With r2SCAN meta-GGA, we obtain for ScCo$_{4}$Si in #187 (+2.4% equibiaxial strain in (0001)) a net spin moment of 0.95 μB per atom.
With DFT (PBEsol), we obtain for ordered Mg$_{0.5}$Zn$_{0.5}$Al$_{2}$O$_{4}$ in #216 a calculated E$_{gap}$ of 4.43 eV.
With DFT (PBEsol), we obtain for ZnScGaO$_{4}$ in #160 (remark: doubtful) an orientationally averaged effective hole mass (harmonic average) of 1.272 m_0.
Calculations on tiemannite (mercury selenide) ((001) biaxial strain, ε$_{∥}$ = +1.5%, ε$_{⊥}$ = 0) with PET-OMAD-S (machine-learned potential) yield a strain energy per atom of 4.012 meV atom⁻¹ and a mean in-plane normal stress in the tension-positive convention of 1.447 GPa.
With non-SCC DFTB (tight binding), we obtain for silica (SiO$_{2}$) in #141 (+1.5% equibiaxial strain in (100)) a strain energy per atom of 6.444 meV atom⁻¹ and a mean in-plane normal stress in the tension-positive convention of 8.193 GPa.
With TASK, we obtain for HfSnSi$_{2}$O$_{8}$ in #47 an orientationally averaged effective hole mass (harmonic average) of 1.729 m_0.
Calculations on PbMg$_{3}$S$_{2}$Se$_{2}$ in #65 with DFT (PBEsol) (remark: doubtful) yield an electron effective mass of 0.20 m_0.
With rVV10, we obtain for GeBiIn$_{3}$Te$_{7}$ in #156 a volume of 32.6 Å^3/atom.
Calculations on CaHgC$_{2}$O$_{6}$ in #148 with B3LYP yield a calculated E$_{gap}$ of 4.06 eV.
With DFT (PBE), we obtain for ZnAuAg$_{2}$ in #25 a volume of 17.1 Å^3/atom.
With HSE06@PBE, we obtain for In$_{3}$GaAl$_{2}$N$_{6}$ in #156 (+2.4% equibiaxial strain in (11-20)) a calculated direct gap E$_{g}$,dir of 1.317 eV.
With DFT (PBEsol), we obtain for A-type yttrium oxide in #164 ((11-20) biaxial strain, ε$_{∥}$ = +3%, ε$_{⊥}$ = 0) a calculated direct gap E$_{g}$,dir of 4.115 eV. When unstrained Y2O3 (cubic bixbyite, Ia-3) is measured, the optical gap is 5.71 eV (powder, diffuse reflectance).
Calculations on TaVCN in #160 with DFT (PBE) yield a DOS within ~0.2 eV of E$_{F}$ of 0.416 states/eV per atom and a mean Fermi velocity ⟨v$_{F}$⟩ of 4.755 10⁵ m/s.
Calculations on ordered CdTe$_{0.75}$Se$_{0.25}$ in #215 (-1% equibiaxial strain in (111)) with HSE06 hybrid DFT yield a calculated E$_{gap}$ of 1.05 eV.
Calculations on LiFeC$_{2}$O$_{6}$ in #155 (-1.5% [0001] uniaxial strain) with DFT (PBE) yield a maximum local spin moment of 4.024 Bohr magnetons, a strain energy per atom of 1.052 meV atom⁻¹ and a σ$_{uniaxial}$ (tensile > 0) of -1.806 GPa.
Calculations on bismuth selenide (Bi$_{2}$Se$_{3}$) in #71 with PBE+D3(BJ) (remark: doubtful) yield a DOS within ~0.2 eV of E$_{F}$ of 0.562 states/eV per atom.